Na2CdSiSe4 [I-42m]; r2SCAN meta-GGA; volume 23.9 Å³/atom
HfPtS2Se2 [P3m1]; M06-SX; computed widest gap near the Fermi level 1.185 eV; computed gap between filled and empty levels 1.185 eV
Mg3Cu8In [Cm], neutral Mg vacancy (next to 12 Cu, 1 In and 3 Mg), 36-atom cell, from the pure elements; DFT (PBEsol); defect formation energy 1.76 eV
LaAgCuGe2 [I-4m2], (100) facet, film thickness 6.4 Å; r2SCAN meta-GGA; surface energy 1.31 J/m2
Sr4HfTiO8 [Cmmm]; SevenNet-0 (machine-learned potential); energy of formation -3.15 eV/atom
AgAuS [P21/m], Te substituting for S, 1 in 12; rVV10; substitution energy 0.45 eV
ordered Mg0.5Zn0.5O [Pmma], (100) facet, film thickness 6.4 Å; HSE12; ionization energy 6.32 eV
MoAl2Cu3 [C2]; EAM (force field) (remark: doubtful: it relaxed to a cell whose proportions differ from the given one's by over 8%); transverse speed of sound in a polycrystal 1.977 km/s; elastic Debye temperature 271.4 K
Pd4NiCuSn2 [Pmmm], Sn_Pd^{×} center (site 1 of 3), supercell size: 32 atoms; HSE06 hybrid DFT; density of states within about 0.4 eV of the Fermi level 0.372 states/eV per atom
Pb3CdSSe3 [Cm], (010) facet, film thickness 8.4 Å; r2SCAN meta-GGA; electron affinity 3.21 eV
La2NiTiO6 [R-3]; DFT (PBEsol) (remark: not the ground state); largest spin moment on one atom 1.532 μB; vs experiment: La2NiTiO6 (P21/c): ordered moment = 2.05 μB (for Ni, 1.5 K, neutron powder diffraction)
Ti2VGe2 [P4/mbm], Ti_Ge^{×} center, supercell size: 30 atoms; r2SCAN meta-GGA; density of states within about 0.4 eV of the Fermi level 0.668 states/eV per atom